Simulation summary

Calculations on monoclinic Lu$_4$PAsBiSb (P2/m) with HSE06 yield a cell volume per atom of 25.4 Å3/atom.
Calculations on monoclinic Y$_4$BiP$_2$Se (P2/m) with GGA-PBEsol yield a cell volume per atom of 24.3 Å3/atom.
Calculations on Nb5Cu (P4/mmm) with HSE06 yield a cell volume per atom of 16.9 Å3/atom.
Calculations on orthorhombic GaInNAs (Pmn2$_1$) with WC yield a cell volume per atom of 19.0 Å3/atom.
With GGA-PBEsol, we obtain for hexagonal rubidium sodium phosphide Rb$_2$NaP (P6$_3$/mmc) a cell volume per atom of 33.0 Å3/atom.
Calculations on trigonal ZrP$_2$O$_6$F$_2$ (P-3m1) with SevenNet-0+D3(BJ) (machine-learned potential) yield a cell volume per atom of 13.7 Å3/atom.
Calculations on rhombohedral Sn$_2$AsS (R-3m) (uniaxial [11-20] strain of -3.6%) with HISS yield a cell volume per atom of 23.3 Å3/atom.
With HSE06, we obtain for trigonal magnesium yttrium gallium germanide MgYGaGe$_2$ (P3m1) a cell volume per atom of 21.8 Å3/atom.
With r²SCAN, we obtain for triclinic NaCuHgGeSSe$_3$ (P1) a cell volume per atom of 24.8 Å3/atom.
With SevenNet-l3i5 (machine-learned potential), we obtain for cubic ordered Zn$_{0.25}$Cd$_{0.75}$S (P-43m) a cell volume per atom of 24.6 Å3/atom.
With optB88-vdW, we obtain for Ba₂HFBr₂ (P4̄m2) a cell volume per atom of 25.4 Å3/atom.
With SOGGA, we obtain for cubic intermetallic NbRhCo$_4$ (F-43m) a cell volume per atom of 11.8 Å3/atom.
Calculations on tetragonal cesium fluoride CsF$_2$ (I4/mmm) with r²SCAN yield a cell volume per atom of 21.2 Å3/atom.
With PET-OMat-S (machine-learned potential), we obtain for trigonal molybdenum ruthenium iridium oxide MoRuIrO$_6$ (P3m1) (-1% equibiaxial strain in (0001)) a cell volume per atom of 9.8 Å3/atom.
With r2SCAN+D3(BJ)-ATM, we obtain for monoclinic ZnSeF (C2) (+1.6% equibiaxial strain in (001)) a cell volume per atom of 20.7 Å3/atom.
Calculations on tetragonal intermetallic PtZn$_3$ (P4/mmm) with r²SCAN yield a cell volume per atom of 14.3 Å3/atom.
Calculations on ZnTe (F-43m) with r²SCAN yield a cell volume per atom of 28.6 Å3/atom. In the lab, it shows a volume of 28.08 Å³/atom (diffraction).
Calculations on rhombohedral intermetallic RhIn (R-3m) with r²SCAN yield a cell volume per atom of 16.5 Å3/atom. Measurements on RhIn (Pm-3m) find a volume of 16.32 Å³/atom (diffraction).
With SevenNet-l3i5 (machine-learned potential), we obtain for monoclinic intermetallic La$_2$AgGa$_3$ (Cm) a cell volume per atom of 24.2 Å3/atom.
With LDA, we obtain for chalcopyrite silver thiogallate a cell volume per atom of 20.3 Å3/atom. Experiment gives it a volume of 21.30 Å³/atom (diffraction).
Calculations on tetragonal Al$_4$Sn$_2$TeS (I-4) with HSE06 yield a cell volume per atom of 27.4 Å3/atom.
With N12, we obtain for trigonal Pb$_3$Sn$_3$S$_4$Se$_2$ (P3m1) (uniaxial [0001] strain of +2%) a cell volume per atom of 26.4 Å3/atom.
Calculations on trigonal NbSSe (P3m1) with rVV10 yield a cell volume per atom of 21.6 Å3/atom.
With rVV10, we obtain for monoclinic magnesium molybdenum selenide MgMoSe$_4$ (C2/c) (-1.5% equibiaxial strain in (010)) a cell volume per atom of 24.8 Å3/atom.
With GGA-PBEsol, we obtain for CsRbHOI (Cm) a cell volume per atom of 31.4 Å3/atom.
Calculations on cubic BaPdF$_6$ (barium hexafluoropalladate) (Fm-3m) with HSE06 yield a cell volume per atom of 22.3 Å3/atom.
Calculations on monoclinic CsRbK$_2$Au$_2$Sb$_2$ (Pm) (-0.5% equibiaxial strain in (001)) with r²SCAN yield a cell volume per atom of 37.3 Å3/atom.
With HSE06, we obtain for YZr2Pt3 (P4/mmm) a cell volume per atom of 19.8 Å3/atom.
With OFR2, we obtain for Hf2AlC (R3m) a cell volume per atom of 16.3 Å3/atom.
With optB88-vdW, we obtain for tetragonal intermetallic MgLa$_3$Y$_2$ (P4/mmm) (uniaxial [110] strain of +0.75%) a cell volume per atom of 33.2 Å3/atom.
Calculations on B4PN3 (Imm2) with GFN1-xTB (tight binding) yield a cell volume per atom of 10.6 Å3/atom.
With r²SCAN, we obtain for GeSi3 (R3m) a cell volume per atom of 20.7 Å3/atom.